- Ti2AuNiCu2In2 in P-4m2, on the lattice of Zr2AuNiCu2In2: HSE12s+SOC calculated bandgap energy 0.00 eV
- C10H8Br2Fe in P21, no. 4, pressure: 4 GPa: HSE06+D3(BJ) cell volume per atom 9.5 Å^3/atom; vs expt.: C10H8Br2Fe (P21) at ambient pressure: volume = 11.53 Å³/atom (100 K, diffraction)
- CoZn in Pmmn: r2SCAN (remark: doubtful; without LO-TO splitting) highest Γ-point phonon frequency 272 1/cm
- ZnMgCd6S6Se2 in Fmm2, no. 42, ε_biax = +3.6% in the (010) plane, all other strains zero: PBEsol electron band mass 0.11 m0
- Zn3MgO4 in Pm, no. 6, uniaxial strain ∥ [001]: +0.75%: PBEsol strain-induced change in total energy 0.217 meV atom⁻¹, σ (uniaxial, tension positive) 0.875 GPa
- AuTi4AsC2 in P-6m2, no. 187: MACE-MPA-0 (machine-learned potential) GH 55.08 GPa, Young's modulus E in the Hill approximation 146.4 GPa, elastic stiffness coefficient c11 253.4 GPa, elastic stiffness coefficient c12 110.5 GPa, elastic stiffness coefficient c13 108.3 GPa, elastic stiffness coefficient c33 159.0 GPa
- PtHf3S4Te4 in P2/m, no. 10: r2SCAN+rVV10 DOS within ~0.4 eV of EF 0.259 states/eV per atom
- CuAlW2O8 in P-3m1: LDA calculated bandgap energy 1.84 eV
- In5FeZr6 in Immm, no. 71: PET-OMat-S (machine-learned potential) incompressibility 88 GPa
- AgPd2Zn in Fm-3m, no. 225, in the MgPd2Ag lattice: r2SCAN DOS within ~0.2 eV of EF 0.205 states/eV per atom, mean Fermi velocity ⟨vF⟩ 9.077 10⁵ m/s
- NiNa4O4 in C2/m, no. 12: r2SCAN+SOC DOS within ~0.2 eV of EF 0.296 states/eV per atom, maximum local spin moment 0.955 μB, maximum absolute site-resolved orbital moment m_orb 0.082 μB
- Ti2GaCuO6 in R3, no. 146: MACE-MPA-0 (machine-learned potential) elastic stiffness coefficient c44 43.26 GPa, Poisson's ratio (Voigt–Reuss–Hill average) 0.345, polycrystalline longitudinal sound velocity 7.080 km s⁻¹, polycrystalline transverse sound velocity 3.443 km s⁻¹, Debye temperature from elastic constants 525.0 K
- LuSe3 in Cmcm, no. 63: vdW-DF2 calculated bandgap energy 0.00 eV
- Ba2InGaO5 in Cm, -0.5% biaxial strain in the (001) plane: r2SCAN longest Ga bond length in the first coordination shell 2.122 Å, strain component in the direction normal to (001) 0.613 %
- IrNbPb2O6 in Fm-3m, no. 225: HLE17 (remark: doubtful) electron band mass 0.39 m0
- SnBa4Ge3O12 in P1, no. 1, (001) biaxial strain, ε = +2%: HSE06 calculated bandgap energy 4.68 eV